Simulation summary

orthorhombic BaMgF₄ (barium magnesium fluoride) [Cmc2₁, orthorhombic]; r²SCAN (remark: without LO-TO splitting); top optical phonon 514 cm-1
CdPbAsSb [Cc]; PBEsol; energy of formation 0.10 eV/atom
tetragonal ordered MgSn₀.₅Ge₀.₅P₂ [I4̄, tetragonal]; PBEsol (remark: doubtful); mean electron mass 0.21 m_e
CdI2-type silicon disulfide [P3̄m1, trigonal]; r²SCAN+rVV10; calculated band gap 1.70 eV
zinc-blende gallium antimonide [F4̄3m, cubic], +2.4% biaxial strain in the (111) plane; PBEsol (remark: without LO-TO splitting); top optical phonon 212 cm-1; vs observed: GaSb (F-43m): highest zone-centre phonon 226 cm⁻¹ (by Raman scattering, on a bulk sample)
rhombohedral MgPO₃ [R3̄, rhombohedral]; r²SCAN; density 3.649 g/cm³; mean distance to the nearest neighbour 1.818 Å; lattice constant a 5.092 Å; lattice constant c 12.56 Å; mean distance from the P site to its 6 nearest neighbours 1.905 Å
tetragonal LiLa₂AuO₂Te₂ [P4̄m2, tetragonal]; MACE-MPA-0 (machine-learned potential); shear modulus (Hill average) 24.71 GPa; Young's modulus (Hill average) 65.32 GPa; elastic constant C11 112.6 GPa; elastic constant C12 42.46 GPa; elastic constant C13 43.35 GPa; elastic constant C33 75.28 GPa
monoclinic Cd₃Hg₃Se₂Te₄ [Cm, monoclinic], -1.2% uniaxial strain along [010]; r²SCAN+rVV10; calculated band gap 0.19 eV
rhombohedral TaSe₂ (tantalum diselenide) [R3̄m, rhombohedral], +3% biaxial strain in the (0001) plane, other dimensions held; HISS; density of states within about 0.2 eV of the Fermi level 0.523 states/eV per atom; mean Fermi velocity 5.477 10⁵ m/s
orthorhombic Sc₆Ni₂PdZn₃ [Cmmm, orthorhombic]; MACE-MPA-0 (machine-learned potential); transverse speed of sound in a polycrystal 2.780 km/s; elastic Debye temperature 354.0 K
BaO [P63/mmc]; MS2; volume 24.5 Å³/atom
O3-NaTiO2 [R-3m]; r²SCAN; density of states within about 0.4 eV of the Fermi level 0.498 states/eV per atom